DFT results

According to r2SCAN, Ti₄Li₄Na₂Te₉ in #156 (remark: the magnetic order is undecided) has a largest atomic magnetic moment of 1.14 μ_B, a spontaneous magnetization of 0.10 T, a magnitude of the spin polarisation P at the Fermi energy of 88 % and a lowest energy among non-FM spin configurations, referenced to FM of 0.0 meV per magnetic atom.
According to r2SCAN+rVV10, AuMnTiP in #11 (remark: the magnetic order is undecided) has a largest atomic magnetic moment of 4.18 μ_B, a spontaneous magnetization of 0.45 T, a magnitude of the spin polarisation P at the Fermi energy of 29 % and a lowest energy among non-FM spin configurations, referenced to FM of 0.0 meV per magnetic atom.
Measurements on Ni0.8Mn0.2 (alloy) find an ordered moment of 0.98 μB (for Mn, 96 K, in 20 kOe field, neutron diffuse scattering) and a saturation moment per atom of 0.43 μB (96 K, at elevated temperature, not extrapolated to 0 K, magnetization). According to r2SCAN, Ni₄Mn in #87 has a largest atomic magnetic moment of 3.56 μ_B, a spontaneous magnetization of 1.36 T, a magnitude of the spin polarisation P at the Fermi energy of 58 % and a lowest energy among non-FM spin configurations, referenced to FM of 57 meV per magnetic atom.
According to r2SCAN+rVV10, CuRh₇Mn₈ in #221 has a largest atomic magnetic moment of 3.85 μ_B, a spontaneous magnetization of 0.00 T, a magnitude of the spin polarisation P at the Fermi energy of 0.00 % and a lowest energy among non-FM spin configurations, referenced to FM of -60 meV per magnetic atom.
According to r2SCAN, ScZrMn3Co in P63mc (remark: the magnetic order is undecided) has a largest atomic magnetic moment of 3.20 μ_B, a spontaneous magnetization of 0.34 T, a magnitude of the spin polarisation P at the Fermi energy of 39 % and a lowest energy among non-FM spin configurations, referenced to FM of -37 meV per magnetic atom.
At the r2SCAN+U+rVV10 level, YFeAsO6 in P42/mmc shows a largest atomic magnetic moment of 3.80 μ_B, a spontaneous magnetization of 0.00 T, a magnitude of the spin polarisation P at the Fermi energy of 0.00 % and a lowest energy among non-FM spin configurations, referenced to FM of -10 meV per magnetic atom.
At the r2SCAN+rVV10 level, Mn₆P₂Te₃ in #67 shows a largest atomic magnetic moment of 4.15 μ_B, a spontaneous magnetization of 0.00 T and a lowest energy among non-FM spin configurations, referenced to FM of -368.9 meV per magnetic atom.
According to r2SCAN, AlGaFe₃ in #166 has a largest atomic magnetic moment of 2.38 μ_B, a spontaneous magnetization of 1.10 T, a magnitude of the spin polarisation P at the Fermi energy of 22 % and a lowest energy among non-FM spin configurations, referenced to FM of 8 meV per magnetic atom.
According to r2SCAN+rVV10, V₂Te₃ in #12 has a largest atomic magnetic moment of 2.29 μ_B, a spontaneous magnetization of 0.00 T, a magnitude of the spin polarisation P at the Fermi energy of 0.00 % and a lowest energy among non-FM spin configurations, referenced to FM of -64 meV per magnetic atom.
According to r2SCANh, α-CrSr₂O₄ in #139 has a largest atomic magnetic moment of 1.66 μ_B, a spontaneous magnetization of 0.00 T and a lowest energy among non-FM spin configurations, referenced to FM of -34 meV per magnetic atom.
According to r2SCAN+U, Ni₅GeO₁₀B₂ in #62 has a largest atomic magnetic moment of 1.70 μ_B, a spontaneous magnetization of 0.00 T and a lowest energy among non-FM spin configurations, referenced to FM of -18 meV per magnetic atom.
According to r2SCAN+U, Mg4Ni3Mn5O16 in P2/m (remark: the magnetic order is undecided) has a largest atomic magnetic moment of 4.18 μ_B, a spontaneous magnetization of 0.36 T and a lowest energy among non-FM spin configurations, referenced to FM of -24 meV per magnetic atom.
According to r2SCAN, TaCoZn₃N₄ in #111 has a largest atomic magnetic moment of 1.58 μ_B, a spontaneous magnetization of 0.00 T and a lowest energy among non-FM spin configurations, referenced to FM of -10 meV per magnetic atom.
According to r2SCAN, IrFe₇Nb₈Sb₈ in #44 (remark: the magnetic order is undecided) has a largest atomic magnetic moment of 1.37 μ_B, a spontaneous magnetization of 0.03 T and a magnitude of the spin polarisation P at the Fermi energy of 37 %.
According to r2SCAN, GaFe₂Ti₂C₃ in #194 has a largest atomic magnetic moment of 1.40 μ_B, a spontaneous magnetization of 0.00 T, a magnitude of the spin polarisation P at the Fermi energy of 0.00 % and a lowest energy among non-FM spin configurations, referenced to FM of -108.5 meV per magnetic atom.
At the r2SCAN+rVV10 level, Ti₄Te₅ in #11 (remark: the magnetic order is undecided) shows a largest atomic magnetic moment of 1.17 μ_B, a spontaneous magnetization of 0.11 T, a magnitude of the spin polarisation P at the Fermi energy of 49 % and a lowest energy among non-FM spin configurations, referenced to FM of -3 meV per magnetic atom.
In experiments on CaCr2O4 (Pnma), the ordered moment is 2.88 μB (for Cr, 1.5 K, neutron powder diffraction). According to r2SCAN+U, beta-calcium chromite has a largest atomic magnetic moment of 2.42 μ_B, a spontaneous magnetization of 0.00 T and a lowest energy among non-FM spin configurations, referenced to FM of -13 meV per magnetic atom.
According to r2SCAN, Al₂CrTi₃N₂ in #194 has a largest atomic magnetic moment of 2.29 μ_B, a spontaneous magnetization of 0.00 T, a magnitude of the spin polarisation P at the Fermi energy of 0.00 % and a lowest energy among non-FM spin configurations, referenced to FM of -27 meV per magnetic atom.
At the r2SCAN level, In₇Co₃ in #229 shows a largest atomic magnetic moment of 1.45 μ_B, a spontaneous magnetization of 0.00 T, a magnitude of the spin polarisation P at the Fermi energy of 0.00 % and a lowest energy among non-FM spin configurations, referenced to FM of -53 meV per magnetic atom.
At the r2SCAN level, FeSrAsO in #6 shows a largest atomic magnetic moment of 3.62 μ_B, a spontaneous magnetization of 0.00 T, a magnitude of the spin polarisation P at the Fermi energy of 0.00 % and a lowest energy among non-FM spin configurations, referenced to FM of -225 meV per magnetic atom.
According to r2SCAN, Sn₂InCo in #139 has a largest atomic magnetic moment of 1.13 μ_B, a spontaneous magnetization of 0.00 T, a magnitude of the spin polarisation P at the Fermi energy of 0.00 % and a lowest energy among non-FM spin configurations, referenced to FM of -52 meV per magnetic atom.
Experiment gives MnO2 (rutile, P42/mnm) an ordered moment of 2.34 μB (for Mn, neutron scattering). According to r2SCAN+U, ramsdellite manganese(IV) oxide has a largest atomic magnetic moment of 2.59 μ_B, a spontaneous magnetization of 0.00 T and a lowest energy among non-FM spin configurations, referenced to FM of -25 meV per magnetic atom.
According to r2SCAN, Ga₂PdO₃ in #11 (remark: the magnetic order is undecided) has a largest atomic magnetic moment of 0.44 μ_B, a spontaneous magnetization of 0.07 T, a magnitude of the spin polarisation P at the Fermi energy of 59 % and a lowest energy among non-FM spin configurations, referenced to FM of 0.0 meV per magnetic atom.
According to r2SCAN+U, manganese(II) molybdate in #113 has a largest atomic magnetic moment of 3.54 μ_B, a spontaneous magnetization of 0.89 T, a magnitude of the spin polarisation P at the Fermi energy of 100 % and a lowest energy among non-FM spin configurations, referenced to FM of 21 meV per magnetic atom.